DFT results

[LDA] BiSbTe3, nanosheet: ionization potential = 5.31 eV
[PW91] In6P3Sb2As(010) slab (Cm, no. 8), 19.5 Å film: ionization potential = 4.59 eV
[PBE+D3] Ga2In2SSe3 (Cm, no. 8), nanosheet, 1 layer (remark: doubtful): ionization potential = 6.15 eV
[r2SCAN] germanium dioxide (GeO2), slab model of the (001) surface, about 7 Å thick, with Sn for the outermost Ge: ionization potential = 5.88 eV
[SCAN] SnHfSeS3, nanosheet: ionization potential = 6.43 eV
[HSE06@PBE] ZrCdN2(10-10) slab (R-3m, no. 166), 3.8 Å film: ionization potential = 5.08 eV
[LDA] ZrSnS4, sheet: ionization potential = 6.68 eV
[HSE06@PBE] TlInS2-II (R-3m), (11-20) surface, 7.7 Å film: ionization potential = 5.99 eV
[PBEsol] zinc telluride (ZnTe), (110) face, 8.6 Å film: ionization potential = 5.18 eV [lab value: ionisation energy 5.76 eV ((110) face)]
[vdW-DF-C09] orthorhombic GeS (Pnma), sheet, 3 layers: ionization potential = 4.85 eV [lab value: GeS (orthorhombic (GeS-type, Pnma)): ionisation energy 5.7 eV (photoemission)]
[r2SCAN] PdK2O2(010) slab (Immm, no. 71), 5.3 Å film: ionization potential = 1.48 eV
[PBE] zinc tin nitride (ZnSnN2) (Pca21, no. 29), (100) face, 5.9 Å film: ionization potential = 5.07 eV
[PBE+D3] 1T-SnSe2 (P-3m1), sheet, 5 layers: ionization potential = 5.81 eV
[PBE] GaInSe2 (C2/m, no. 12), nanosheet, 4 layers: ionization potential = 5.29 eV
[PBE] GeSiO4(100) slab (Cmmm, no. 65), 9.2 Å film: ionization potential = 7.76 eV
[HSE06+D3(BJ)] InTe, sheet: ionization potential = 5.80 eV
[r2SCAN+rVV10] Mg4I3Br5, S substituting for I (site 2 of 3) in a sheet, 11.1% S: ionization potential = 6.77 eV
[PBE] lithium hafnate (Li2HfO3) (C2/c, no. 15), (010) face, 13.4 Å film: ionization potential = 5.50 eV
[r2SCAN+D3(BJ)] CdCl2 (R-3m), sheet, 3 layers: ionization potential = 8.34 eV
[HSE06@PBE] monoclinic lithium zirconate(010) slab, 9.1 Å film: ionization potential = 6.71 eV
[PBE] InAlP2, (11-20) film, about 8 Å thick ({110} on the underlying cubic axes): ionization potential = 5.53 eV
[PBE] HfO2 (P42/nmc), (100) surface, 8.9 Å film: ionization potential = 5.08 eV
[PBE+D3] Ga4InSb5(11-20) slab (R3m, no. 160), 8.8 Å film: ionization potential = 4.49 eV
[PBEsol+D3] aluminum arsenide (AlAs), (110) face, 8.1 Å film: ionization potential = 5.32 eV [lab value: AlAs (F-43m): ionisation energy 6 eV]